With PBEsol, we obtain for HfZnPd6 (P4/mmm) (remark: doubtful: the average over energy may be far from the value at the Fermi level itself, and can even change the other way) an electronic density of states near the Fermi level (within about 0.4 eV) of 0.648 states/eV per atom.
With r²SCAN, we obtain for Ga6InN4As3 (No. 160) (+1% biaxial strain in the (0001) plane, other dimensions held) an electronic density of states near the Fermi level (within about 0.4 eV) of 0.089 states/eV per atom, a strain energy per atom of 2.438 meV per atom and an average in-plane stress (tensile positive) of 2.337 GPa.
With OFR2, we obtain for Zn4In6Sr (No. 187) (remark: doubtful) an electronic density of states near the Fermi level (within about 0.4 eV) of 0.390 states/eV per atom.
With HSE06, we obtain for Co2TiHfB6 (No. 12) (at 5 GPa) an electronic density of states near the Fermi level (within about 0.4 eV) of 0.128 states/eV per atom.
Calculations on Ag3TeSe4 (No. 12) (C2/m order with 42% unlike pairs) with mBEEF yield an electronic density of states near the Fermi level (within about 0.4 eV) of 0.430 states/eV per atom.
With PBEsol, we obtain for Ni4Ca4Si3Ge (No. 146) (+3% biaxial strain in the (0001) plane) an electronic density of states near the Fermi level (within about 0.4 eV) of 0.404 states/eV per atom, a strain energy per atom of 13.37 meV per atom and an average in-plane stress (tensile positive) of 3.541 GPa.
With r2SCAN+D3(BJ), we obtain for VSSe (No. 8) (spins alternating (010) planes) an electronic density of states near the Fermi level (within about 0.4 eV) of 0.512 states/eV per atom, a maximum atom-resolved spin moment of 0.522 Bohr magnetons and an energy relative to the solution obtained from ferromagnetic initial spins of 101.7 meV per V atom.
With rev-vdW-DF2, we obtain for Sn2Ag2Ca3As4 (No. 164) (+0.5% biaxial strain in the (0001) plane) an electronic density of states near the Fermi level (within about 0.4 eV) of 0.163 states/eV per atom, a strain energy per atom of 0.427 meV per atom and an average in-plane stress (tensile positive) of 0.668 GPa.
Calculations on Mo2NbSnS8 (No. 187) with HSE06+D3(BJ) yield an electronic density of states near the Fermi level (within about 0.4 eV) of 0.178 states/eV per atom.
Calculations on Ca2CuFeO3Se (P4/nmm) with PBEsol yield an electronic density of states near the Fermi level (within about 0.4 eV) of 0.384 states/eV per atom, a spin polarization near the Fermi level of -59.70 % and a maximum atom-resolved spin moment of 3.378 Bohr magnetons. Experimentally, Ca2CuFeO3Se (P-42m) has an ordered moment of 4.02 μB (for Fe, 8 K, neutron powder diffraction).
With r²SCAN, we obtain for Ni9Pt2Co (No. 123) (+0.8% uniaxial strain along [100]) an electronic density of states near the Fermi level (within about 0.4 eV) of 1.103 states/eV per atom, a spin polarization near the Fermi level of -71.78 %, a maximum atom-resolved spin moment of 2.050 Bohr magnetons, a strain energy per atom of 0.374 meV per atom and a uniaxial normal stress (compression negative) of 1.410 GPa.
Calculations on LiMgSc8Au2Zn4 (P2/m) with PBEsol yield an electronic density of states near the Fermi level (within about 0.4 eV) of 0.904 states/eV per atom.
With vdW-DF-cx, we obtain for La2Sr3BaO6 (No. 5) an electronic density of states near the Fermi level (within about 0.4 eV) of 0.250 states/eV per atom.
Calculations on Ir4Zr4Si3Ge (No. 6) (-4.5% uniaxial strain along [100]) with HSE06 yield an electronic density of states near the Fermi level (within about 0.4 eV) of 0.427 states/eV per atom, a strain energy per atom of 29.54 meV per atom and a uniaxial normal stress (compression negative) of -12.98 GPa.
With r²SCAN, we obtain for AuRuSc2 (No. 225) an electronic density of states near the Fermi level (within about 0.4 eV) of 0.524 states/eV per atom.
Calculations on Ru2InYO7 (No. 74) with r2SCAN-L (remark: not the ground state) yield an electronic density of states near the Fermi level (within about 0.4 eV) of 0.516 states/eV per atom, a spin polarization near the Fermi level of -20.54 % and a maximum atom-resolved spin moment of 1.537 Bohr magnetons.